Computed values

When LaSbOSe2 (P4/nmm) is measured, the band gap is 1.0 eV (powder, diffuse reflectance).
Q: What does HSE give for LaSbOSe2 (P4/nmm)?
A: The calculated minimum direct band gap is 0.16 eV and the calculated band gap with SOC is 0.00 eV.

Experiment gives MgNb2O6 (Pbcn) an optical gap of 4.2 eV (single crystal, 15 K, optical absorption edge) and a density of 4.99 g/cm³ (magnocolumbite).
Q: What does HSE give for MgNb2O6 (magnesium metaniobate) (Pbcn)?
A: The calculated minimum direct band gap is 5.30 eV, the mass per unit volume is 5.00 g/cm³ and the energy relative to competing phases is -43 meV/atom.